formula; space group; functional; volume per atom [Å³/atom]; measured
CaV2O6; C2/m; PBE; 15.7; -
L12 PdAu3; Pm-3m; EAM (force field); 16.4; -
InSbTe3; C2/m; PBE+D3(BJ); 30.8; -
rutile-type silicon dioxide; -; MACE-MPA-0+D3(BJ) (machine-learned potential); 8.0; volume = 7.75 Å³/atom (diffraction)
InTe (indium monotelluride); R3m; PET-MAD-S 1.6+D3(BJ) (machine-learned potential); 35.2; InTe (Fm-3m): volume = 29.22 Å³/atom (diffraction)
Na2Li4MnCl8; I4/mmm; LDA; 18.6; -
Te5Se; P1; PBEsol; 30.3; -
Mg2CdPbF8; I4/mmm; PBEsol; 12.5; -
Sn2GeSiO8; C2/m; r2SCAN; 10.3; -
ordered Hf0.25Ti0.75N; Pm-3m; PET-OMAD-S (machine-learned potential); 9.9; -
Cs2AgTaS4; Fddd; PBEsol; 31.5; volume = 32.40 Å³/atom (diffraction)
VWMoSi6; Fmm2; PBE; 13.4; -
FePtPd2Ni2; C2; PBEsol; 13.0; -
ordered Hf0.5Zr1.5O2STe; P1; MACE-MPA-0 (machine-learned potential); 16.8; -
Si3As4; P-43m; PBE+D3(BJ); 21.1; -
LiSiTaO5; C2/c; PBEsol; 12.0; LiSiTaO5 (P21/c): volume = 11.91 Å³/atom (diffraction)
NbVW2S7Se; Pm; optB88-vdW; 18.9; -
ZrTaNbN3; Cm; MACE-MPA-0 (machine-learned potential); 11.2; -
BaTeO3 (barium tellurite); P21/m; WC; 18.2; volume = 18.76 Å³/atom (diffraction)
ordered Pb2Sn0.25Si0.25Ge0.5; I4/mmm; r2SCAN; 31.3; -
IrPtGe2; Pmn21; LDA; 15.4; -
FeCoNi; P2/m; PBE; 11.3; -
MgLiSn; F-43m; PBEsol; 21.3; -
NiClI; R3m; PBE+D3(BJ); 23.8; -